| formula | space group | case | method | remark | result | measured |
|---|---|---|---|---|---|---|
| trigonal IrNi$_{3}$Cu$_{2}$ | P$\bar{3}$m1 | - | r2SCAN | doubtful: it includes the strain energy of another functional's geometry | ΔH$_{f}$ 0.05 eV atom⁻¹ | - |
| tetragonal Ti$_{2}$RuNiBi$_{2}$ | I$\bar{4}$2d | - | revTPSS | doubtful: it includes the strain energy of another functional's geometry | ΔH$_{f}$ -0.26 eV atom⁻¹ | - |
| monoclinic Ag$_{8}$Al$_{3}$ (100) | C2/m | thickness t = 8.8 Å | HSE06 | - | E$_{vac}$ − E$_{F}$ 4.08 eV | - |
| tetragonal Sr$_{2}$Cu$_{2}$ZnO$_{2}$S$_{2}$ | I4/mmm | Cl$_{S}$ center, doped with 10% chlorine | HSE06 | - | calculated largest energy gap near the Fermi level 2.112 eV; calculated HOMO-LUMO gap 0.000 eV | undoped Sr2Cu2ZnO2S2 (I4/mmm): band gap 2.7 eV |
| RbSnInCl6 | P312 | (11-20) surface, 7.0 Å film | PBEsol | - | specific surface energy 0.08 J/m^2 | - |
| Ba2NiF6 | P-3m1 | - | r2SCAN | doubtful | average electron effective mass 4.96 mₑ | - |
| AlB2-type MgB$_{2}$ (10$\bar{1}$1) | P6/mmm | thickness t = 12.7 Å | r2SCAN | - | electronic DOS in a window of about ±0.2 eV centered on the Fermi energy 0.222 states/eV per atom | - |
| cubic VRuCoGa | F$\bar{4}$3m | - | MACE-MPA-0 (machine-learned potential) | - | ΔH$_{f}$ -0.37 eV atom⁻¹ | - |
| monoclinic YHf$_{5}$N$_{6}$ | C2/m | V$_{N}$ (q = 0) center (site 2 of 2), 36-atom cell, chemical potentials of the pure elements | PBEsol | doubtful | defect formation enthalpy ΔH$_{f}$ 3.54 eV | - |
| tetragonal Ra$_{2}$YOsO$_{6}$ | I4/mmm | Y$_{Os}$ (q = 0) center, supercell size: 40 atoms | r2SCAN | not the ground state | net spin magnetic moment per cell 7 μB; maximum site-projected spin moment 1.224 μB | - |
| rhombohedral Fe$_{3}$Ga$_{2}$ (10$\bar{1}$1) | R$\bar{3}$m | thickness t = 12.5 Å | r2SCAN | - | electronic DOS in a window of about ±0.2 eV centered on the Fermi energy 0.561 states/eV per atom; near-E$_{F}$ spin polarization -30.22 %; maximum site-projected spin moment 2.881 μB | - |
| Ru2AgCu3 | Amm2 | - | r2SCAN | - | lowest Γ-point phonon frequency excluding acoustic modes (imaginary reported as negative) 54.91 cm⁻¹ | - |
| cubic BaB$_{6}$ | Pm$\bar{3}$m | - | r2SCAN | - | cell length a 4.267 Å | a = 4.29 Å (CaB6 type) |
| orthorhombic CrRh$_{5}$ (010) | Cmmm | thickness t = 16.8 Å | r2SCAN+rVV10 | - | electronic DOS in a window of about ±0.2 eV centered on the Fermi energy 1.099 states/eV per atom; near-E$_{F}$ spin polarization 24.55 %; maximum site-projected spin moment 2.682 μB | - |
| GeGaSbSe | - | Al$_{Ge}$ center in a sheet, 1 out of 9 | PBEsol | doubtful | E$_{vac}$ − E$_{F}$ 4.92 eV | - |
| orthorhombic MnFeCo$_{3}$Ni$_{3}$ | Pmmm | Cu$_{Mn}$ center, 1 out of 4 | r2SCAN+rVV10 | - | electronic DOS in a window of about ±0.4 eV centered on the Fermi energy 0.736 states/eV per atom; near-E$_{F}$ spin polarization -59.99 %; net spin magnetic moment per cell 52.16 μB; maximum site-projected spin moment 3.517 μB | - |
| cubic PtBiS (001) | P2$_{1}$3 | thickness t = 9.4 Å | r2SCAN | - | electronic DOS in a window of about ±0.2 eV centered on the Fermi energy 0.347 states/eV per atom | - |
| tetragonal CaPtCuGa$_{2}$ | I$\bar{4}$m2 | V$_{Cu}$ (q = 0) center, 25-atom cell, chemical potentials of the pure elements | PBEsol | - | defect formation enthalpy ΔH$_{f}$ 0.26 eV | - |
| D024 ZrPd$_{3}$ | P6$_{3}$/mmc | - | OFR2 | doubtful: it includes the strain energy of another functional's geometry | ΔH$_{f}$ -0.83 eV atom⁻¹ | formation enthalpy -338 kJ/mol |
| hexagonal MgMoN$_{2}$ | P6$_{3}$/mmc | Mn$_{Mg}$ center, doped with 25% manganese | HSE06 | - | cell length a 2.898 Å; lattice constant c 10.59 Å; average bond length at the dopant site (6 nearest neighbors) 2.220 Å; ΔV$_{atom}$/V$_{atom}$ 1.425 % | - |
| fluorite-type PtAl2 | Fm-3m | Li substituting for Pt, 1 in 16 | LDA | - | electronic DOS in a window of about ±0.4 eV centered on the Fermi energy 0.368 states/eV per atom | - |
| Ga2AlP2Sb | Cm | (010) surface, 4.0 Å film | TASK | - | CBM depth below vacuum 3.14 eV | - |
| trigonal Ba$_{2}$MgSn$_{6}$ (10$\bar{1}$0) | P$\bar{3}$m1 | thickness t = 6.0 Å | r2SCAN | - | E$_{vac}$ − E$_{F}$ 3.19 eV | - |
| monoclinic ZnSnAsSb (010) | Cc | thickness t = 12.9 Å | LDA | - | CBM depth below vacuum 4.52 eV | - |